First-principles data

Calculations on Sn₂TiHfO₈ in No. 121 with MACE-MPA-0 (machine-learned potential) yield a formation energy of -2.5 eV/atom.
Calculations on WTaSi4 in Cmme with PET-OMAD-S (machine-learned potential) yield a formation energy of -0.5 eV/atom.
With PET-MAD-S 1.6 (machine-learned potential), we obtain for In2B3N5 in C2 a formation energy of -0.5 eV/atom.
Calculations on TaMoN in I-4m2 with rSCAN (remark: doubtful: it includes the strain energy of another functional's geometry) yield a formation energy of -0.7 eV/atom.
With DFT (LDA), we obtain for SnPb₂ZnO₅ in No. 156 (remark: doubtful: it includes the strain energy of another functional's geometry) a formation energy of -1.4 eV/atom.
With PET-OMAD-S (machine-learned potential), we obtain for Ga6PAs5 in P3m1 a formation energy of -0.3 eV/atom.
In the lab, Co2FeAl (alloy, Pm-3m) shows a formation enthalpy of -90 kJ/mol (298 K, high-temperature direct synthesis calorimetry). Calculations on Co₂FeAl in No. 123 with PET-OMat-S (machine-learned potential) yield a formation energy of -0.3 eV/atom.
Calculations on AlGaIn₂O₆ in No. 187 with DFT (LDA) yield a formation energy of -2.3 eV/atom.
Calculations on NbAgS₃ in No. 161 with DFT-PBEsol yield a formation energy of -0.6 eV/atom.
Calculations on Ca₂Rb₂Cl₅Br in No. 65 with DFT-PBEsol yield a formation energy of -2.2 eV/atom.
Calculations on HfNbC2 in P4/mmm with DFT-PBE yield a formation energy of -0.8 eV/atom.
Calculations on ZnGa in No. 123 with DFT-PBE yield a formation energy of 0.1 eV/atom.
Calculations on PbSrAsI in No. 25 with DFT (LDA) yield a formation energy of -0.7 eV/atom.
Calculations on AlGa₂InAs₄ in No. 8 with WC (remark: doubtful: it includes the strain energy of another functional's geometry) yield a formation energy of -0.3 eV/atom.
Calculations on GeSnSSe in P4/mmm with MACE-MPA-0 (machine-learned potential) yield a formation energy of -0.3 eV/atom.
In the lab, ZrBaO3 (Pm-3m) shows a formation enthalpy of -1779.5 kJ/mol, or -3.6886 eV/atom (298 K). Calculations on cubic ZrBaO₃ in No. 221 (input structure in space group P4mm) with SevenNet-0 (machine-learned potential) yield a formation energy of -3.3 eV/atom.
With vdW-DF-cx, we obtain for W4Ta3 in I4mm (remark: doubtful: it includes the strain energy of another functional's geometry) a formation energy of 0.3 eV/atom.
Calculations on Pt₂GeSi in No. 26 with DFT-r2SCAN yield a formation energy of -0.6 eV/atom.
Calculations on TlAgS₂ in No. 119 with DFT-r2SCAN yield a formation energy of 0.1 eV/atom.
Calculations on FeV3O7 in R-3 with PBE+U yield a formation energy of -2.2 eV/atom.
With DFT-PBEsol, we obtain for LuYLa₂O₆ in No. 156 (ordered P3m1 structure with 10% unlike-atom pairs) (remark: doubtful: it includes the strain energy of another functional's geometry) a formation energy of -3.5 eV/atom.
Calculations on Ti2CN in P-3m1 with DFT-PBE yield a formation energy of -1.3 eV/atom.
With DFT-r2SCAN, we obtain for NbPb₂ScO₆ in No. 25 (remark: doubtful: it includes the strain energy of another functional's geometry) a formation energy of -2.5 eV/atom.
Calculations on Sr₄IBr₇ in No. 8 with PET-OMAD-S (machine-learned potential) yield a formation energy of -2.2 eV/atom.